Simulation summary

Compound  Space group  System  Theory  Result  experiment
YScNi2Bi2  P-4m2  -  DFT-PBEsol  average volume per atom 20.7 Å3/atom  -
CrB-type calcium monosilicide  -  -  DFT-r2SCAN  formation enthalpy -0.61 eV atom⁻¹  formation enthalpy = -99.2 kJ/mol (give or take 0.023, at 298 K, from vapour pressures by Knudsen effusion)
Mo3Ni  Pm-3m  -  PET-OMat-S (machine-learned potential)  longitudinal wave speed cL in a polycrystal 5.309 km s⁻¹; transverse sound velocity vt of the polycrystalline aggregate 2.156 km s⁻¹; Debye temperature derived from elastic moduli 298.3 K  -
B2 ScZn  Pm-3m  -  DFT-PBEsol  C44 73.04 GPa; ν_VRH 0.260; longitudinal wave speed cL in a polycrystal 5.383 km s⁻¹; transverse sound velocity vt of the polycrystalline aggregate 3.066 km s⁻¹; Debye temperature derived from elastic moduli 387.0 K  -
antifluorite dipotassium monosulfide  -  -  GW (G0W0 from LDA)  theoretical bandgap energy 4.13 eV  -
rocksalt sodium fluoride  -  6 GPa  PET-OMAD-S (machine-learned potential)  G_Hill 40.32 GPa; Young's modulus E in the Hill approximation 102.2 GPa; C11 162.9 GPa; C12 28.50 GPa; C44 28.28 GPa; ν_VRH 0.268  NaF (Fm-3m) at ambient pressure: shear modulus = 31.4 GPa (298 K, ultrasonic pulse superposition), Young's modulus = 76 GPa, C11 = 97 GPa (295 K), C44 = 28 GPa (single crystal); NaF (NaCl type, Fm-3m) at ambient pressure: C12 = 23.8 GPa (single crystal, 300 K); NaF (cubic, Fm-3m) at ambient pressure: Poisson's ratio = 0.24 (293 K, polycrystal average from single-crystal data)
SnGeSi4  I-4m2  -  DFT-PBE  average volume per atom 23.2 Å3/atom  -
Nb2VB6  R-3m  -  DFT-PBE  N(E) within ~0.4 eV of EF 0.413 states/eV per atom; mixing enthalpy with respect to P6/mmm NbB2 and P6/mmm VB2 27.21 meV atom⁻¹  -
CaGaSiH  P3m1  -  PET-OMAD-S (machine-learned potential)  C44 38.20 GPa; ν_VRH 0.218; longitudinal wave speed cL in a polycrystal 5.537 km s⁻¹; transverse sound velocity vt of the polycrystalline aggregate 3.323 km s⁻¹; Debye temperature derived from elastic moduli 430.3 K  -
cubic cadmium(II) telluride  -  uniaxial [111] strain of -1%  PET-OMat-S+D3(BJ) (machine-learned potential)  average volume per atom 34.6 Å3/atom  unstrained CdTe (F-43m): volume = 34.01 Å³/atom (diffraction)
In2PSb  P3m1  -  DFT-PBEsol  N(E) within ~0.2 eV of EF 0.058 states/eV per atom; G_Hill 23.11 GPa; Young's modulus E in the Hill approximation 60.25 GPa; C11 82.63 GPa; C12 38.41 GPa; C13 28.86 GPa  -
Li4ICl3  Pm-3m  -  DFT-PBE  average volume per atom 20.1 Å3/atom  -
Li3Sb  Fm-3m  -0.8% biaxial strain in the (001) plane  DFT (LDA)  directionally averaged hole effective mass (harmonic mean) 0.273 mₑ; strain energy Es 0.346 meV atom⁻¹; average in-plane stress (tensile positive) -0.410 GPa  -
InYNAs  P3m1  -  DFT-r2SCAN  formation enthalpy -0.92 eV atom⁻¹  -
rock-salt CaSe  Fm-3m  -  DFT-PBEsol  directionally averaged hole effective mass (harmonic mean) 0.377 mₑ  -
GaBAsSb  R3m  ε_biax = +2.4% in the (0001) plane  DFT-PBEsol  average volume per atom 21.1 Å3/atom  -